Calculated properties

formula & space group & case & theory & shear modulus G [GPa] & modulus of elasticity [GPa] & measured \\
\hline
Li$_3$Pt$_2$Cu$_3$Au$_4$ & #123 & - & r2SCAN & 45 & 120 & - \\
Nb2FeCoB2 & Pmc21 & no spin & r2SCAN & 149 & 380 & - \\
La$_2$Pt$_2$In & #127 & - & r2SCAN & 31 & 83 & - \\
CoAlO3 & R32 & - & r²SCAN+U & 169 & 418 & - \\
RbNaTi$_2$O$_5$ & #8 & - & r²SCAN+rVV10 & 27 & 71 & - \\
CsRb$_2$TlSe$_2$ & #31 & - & r²SCAN+rVV10 & 5 & 13 & - \\
AgS3I & Pmna & - & r²SCAN+rVV10 & 9 & 24 & - \\
DyRuSi & #62 & - & PBE & 52 & 139 & - \\
NdThOs$_3$Si$_3$ & #129 & - & r2SCAN & 71.2 & 180 & - \\
CoCu2Ga6 & Immm & - & r2SCAN & 38 & 103 & - \\
normal spinel MgAl$_2$O$_4$ & - & - & PBE & 97 & 247 & shear modulus 106 GPa (294 K, impulse excitation of vibration), Young's modulus 237.9 GPa (spinel, ceramic, about 5% porosity) \\
WReAl$_2$ & #51 & - & r2SCAN & 154.6 & 375 & - \\